Within PBE, TiIrSi2 (100) (P21/m) (t_film = 9.2 Å) is found to have a density of states within about 0.2 eV of the Fermi energy of 0.659 states/eV per atom.
Within PBE, GaP3O9 (Cc) is found to have a mean Ga–neighbor distance (6 nearest neighbors) of 1.983 Å.
CoPd (R-3m) was studied in r2SCAN+rVV10, where its net magnetization equals 1.1 μ_B/atom. Experiment gives CoPd (alloy, Fm-3m) a saturation moment per atom of 1.165 μB (magnetic induction).
Within SevenNet-0 (machine-learned potential), BaAl4 (100) (I4/mmm) (t_film = 11.4 Å) is found to have a surface energy γ of 0.6 J m⁻².
Within r²SCAN, the (100) surface of TiMo (Cmmm) (6.3 Å film) (remark: doubtful: it includes the strain energy of another functional's geometry) is found to have a surface energy γ of 2.7 J m⁻².
HfSn2 (P6222) was studied in r²SCAN (remark: doubtful: it includes the strain energy of another functional's geometry), where its E_f equals -0.3 eV per atom.
Within PBE0@PBE, SrSnS3 (010) (Pnma) (t_film = 3.9 Å) is found to have an E_vac − E_CBM of 3.2 eV.
Within PBE, CaMnFeP2 (100) (I-4m2) (t_film = 7.6 Å) (remark: doubtful) is found to have an E_vac − EF of 3.7 eV.
perovskite KMgF3 (Pm-3m) was studied in PBE0, where its calculated largest energy gap near the Fermi level equals 10.37 eV and its calculated energy gap between occupied and unoccupied states equals 10.37 eV.
The Hg(Al) defect in B3 AlP (1/16 substitution) was studied in PBE (remark: doubtful), where its ΔE_sub equals 2.6 eV.
Within PBE+D3(BJ), an atomically thin sheet of CrSiTe3 (R-3) (1-layer-thick film) is found to have an E_vac − E_CBM of 4.5 eV.
An atomically thin sheet of 3R-MoS2 (R3m) (thickness of 2 layers) was studied in rev-vdW-DF2 (remark: doubtful), where its E_vac − E_CBM equals 4.5 eV. As measured, MoS2 (P63/mmc) has an electron affinity of 4 eV.
The V(Mo)^{0} defect (site 2 of 3) in MoSSe (Cm) (27-atom host supercell, chemical potentials taken from the elemental phases) was studied in PBE+D3(BJ), where its formation energy E_f equals 6.7 eV.
Within HSE06@PBE, Al2AsSb (11-20) (P3m1) (t_film = 4.2 Å) is found to have a calculated direct band gap of 2.416 eV.
InGa3SbP3 (R3m) was studied in r²SCAN, where its cell volume per atom equals 24 A^3/atom.
Within PBEsol, the Ru(Ti)^{0} defect (site 2 of 2) in Ti2TaNbRu4 (P4/mmm) (32 atoms per supercell) is found to have a mean outward displacement of first-shell atoms from the defect site of 0.110 Å and a maximum host-atom displacement Δr_max of 0.160 Å.
Within PBEsol, FeCo3 (P4/mmm) is found to have a density of states within about 0.4 eV of the Fermi energy of 1.167 states/eV per atom, a degree of spin polarisation around EF of -40.62 % and a largest on-site spin moment of 2.418 Bohr magnetons.
Within HSE06@PBE, a sheet of WMoSeTe3 (C2/m) (1 layer) is found to have a calculated energy band gap of 1.7 eV.
Within PBEsol, Fe2P-type Pd2Ge is found to have a density of states within about 0.2 eV of the Fermi energy of 0.240 states/eV per atom.
The Sb(Al)^{0} defect (site 1 of 2) in GaAl4Sb5 (Imm2) (30 atoms per supercell) was studied in HSE06@PBE, where its calculated largest energy gap near the Fermi level equals 0.695 eV and its calculated energy gap between occupied and unoccupied states equals 0.622 eV. In the lab, Al0.8Ga0.2Sb (alloy, F-43m) shows a band gap of 1.49 eV (300 K, cast ingot, p-type 8.6e17 to 2.8e18 cm-3, optical).
KNaTa2O6 (R3) was studied in r²SCAN, where its calculated energy band gap equals 5.0 eV.
Within r²SCAN, the Sb(Mg) defect (site 1 of 2) in Mg2HgZnO4 (Pmmm) (+1% equibiaxial strain parallel to (100), Sb doping level 25%) is found to have a density of states within about 0.4 eV of the Fermi energy of 0.106 states/eV per atom.
Within PBEsol, K2NiAs2 (Cmcm) is found to have a Hill-averaged shear modulus GH of 13.19 GPa, a VRH Young's modulus of 33.38 GPa, a Poisson's ratio (Hill) of 0.266, a polycrystalline longitudinal elastic wave velocity vl of 3.342 km s⁻¹, a transverse elastic wave velocity in the polycrystal of 1.888 km s⁻¹ and a Debye temperature from elastic wave velocities of 211.7 K.
A neutral N vacancy (site 1 of 2) in HfTiN2Cl2 (Pmm2) (24-atom cell, from the pure elements) was studied in PBEsol (remark: doubtful: it includes the strain energy of another functional's geometry), where its formation energy E_f equals 3.5 eV.
Within rSCAN, the Ir(Co) defect in CsCl-type CoSi (Pm-3m) (1/16 substitution) is found to have a density of states within about 0.4 eV of the Fermi energy of 0.319 states/eV per atom, a degree of spin polarisation around EF of -25.52 %, a total spin magnetic moment of the cell of 14.95 Bohr magnetons and a largest on-site spin moment of 1.060 Bohr magnetons.
Within HSE06, NaInSe2 (R-3m) is found to have a calculated energy band gap of 1.9 eV.
Within HSE06@PBE, CdHgZnTe3 (010) (Cm) (t_film = 9.2 Å) is found to have an E_vac − E_CBM of 3.8 eV.
PbSb2O6 (P-31m) was studied in PBE, where its E_f equals -1.4 eV per atom.
Within PBEsol, GaAlSbAs (I212121) is found to have a mass density of 4.739 g/cc, a ⟨dNN⟩ of 2.513 Å, a cell parameter a of 5.910 Å, a unit cell dimension b of 5.914 Å, a unit cell dimension c of 11.77 Å and a mean Sb–neighbor distance (4 nearest neighbors) of 2.646 Å.
Within PBEsol, CaZnSnSe4 (Aem2) is found to have an electron effective mass m* of 0.23 m0.
Rb substituting for Ba in BaSrF2I2 (R-3m) (1 in 4) was studied in PBEsol (remark: doubtful: the moment doesn't fit the electron count, so bands are partly filled on this k-mesh), where its total spin magnetic moment of the cell equals 0.557 Bohr magnetons and its largest on-site spin moment equals 0.055 Bohr magnetons.
NbTaC2 (110) (P4/mmm) (t_film = 11.1 Å) was studied in MACE-MPA-0 (machine-learned potential), where its surface energy γ equals 1.7 J m⁻².